Simulation summary

Compound; Space group; Functional; Formation energy per atom [eV per atom]; experiment
Sc5Ge3; P63/mcm, no. 193; PET-MAD (a learned potential that was trained on r2SCAN), at its own relaxed structure and not DFT's; -0.94; -
TbMnO3; Pnma; RPBE; -2.49; -
calcium metagermanate perovskite; Pnma, no. 62; rev-vdW-DF2; -2.42; CaGeO3 (triclinic, P-1): formation enthalpy = -1285.3 kJ/mol, or -2.6642 eV/atom (298 K)
CdI2-type stannic selenide; -; BEEF-vdW, with its ensemble's spread; -0.33; formation enthalpy = -120 kJ/mol (298 K, thermochemical tables)
orthorhombic LaFeO3; Pnma; revPBE+D3; -2.40; formation enthalpy = -1374 kJ/mol (298 K)
pyrochlore LHO; -; revPBE; -3.37; -
BaCu2GeS4; P3121; DFT-PBE; -0.83; -
Fe7C3; Pnma; HSE06+D3; 0.26; -
AgAlTe2 (silver aluminum ditelluride); I-42d, no. 122; HSE06+D3; -0.39; -
half-Heusler YNiSb; -; r2SCANh; -1.05; -
half-Heusler LuPtBi; F-43m; optB88-vdW; -0.98; -
BaSn5; P6/mmm; r2SCAN0; -0.22; -